Computed values

- Ag2PdBr6 [Pnnm]: HSEsol calculated minimum direct band gap 1.21 eV, ρ 5.45 g cm⁻³, formation energy with respect to competing phases -6 meV per atom
- BaPb2Cl6 [P-3m1]: HSE06 hybrid DFT calculated minimum direct band gap 5.08 eV
- tetragonal NiKTe [No. 129]: HSE06 hybrid DFT calculated minimum direct band gap 0.91 eV
- triclinic I$_3$Cl [No. 2]: r²SCAN+D4 calculated minimum direct band gap 1.44 eV
- triclinic WYLuO$_6$ [No. 2]: HSE06 hybrid DFT calculated minimum direct band gap 4.23 eV
- VO [Pmmn]: r²SCAN+rVV10 calculated minimum direct band gap 1.89 eV
- cubic Nb$_3$Ba$_4$KO$_{12}$ [No. 229], no spin: r2SCAN meta-GGA calculated minimum direct band gap 2.85 eV
- orthorhombic CuLaBaSe$_3$ [No. 63]: HSE06 hybrid DFT calculated minimum direct band gap 2.25 eV, ρ 5.67 g cm⁻³, formation energy with respect to competing phases -48 meV per atom
- monoclinic TaCsSe$_5$ [No. 5]: HSE06 hybrid DFT calculated minimum direct band gap 0.89 eV
- La2Zr2O7 [Fd-3m]: HSE06 hybrid DFT calculated minimum direct band gap 5.60 eV
- orthorhombic diantimony trioxide (Sb$_2$O$_3$) [No. 62]: DFT (PBE) calculated minimum direct band gap 0.80 eV; vs expt.: Sb2O3 (Pccn): optical gap = 3.32 eV (taking the transition as direct, at an unstated temperature, by diffuse reflectance, on a powder)
- tetragonal ordered Mg$_{0.5}$Zn$_{0.5}$S [No. 122]: HSE06 hybrid DFT calculated minimum direct band gap 3.94 eV
- TlAlSi2Te6 [P1]: HSE06 hybrid DFT calculated minimum direct band gap 2.25 eV
- orthorhombic AuKSe [No. 63]: r²SCAN+rVV10 calculated minimum direct band gap 2.50 eV
- orthorhombic NbBiSe$_2$Br$_5$ [No. 22]: r²SCAN+D4 calculated minimum direct band gap 1.39 eV
- monoclinic cesium tungstate (Cs$_2$WO$_4$) [No. 5]: r²SCAN+rVV10 calculated minimum direct band gap 5.36 eV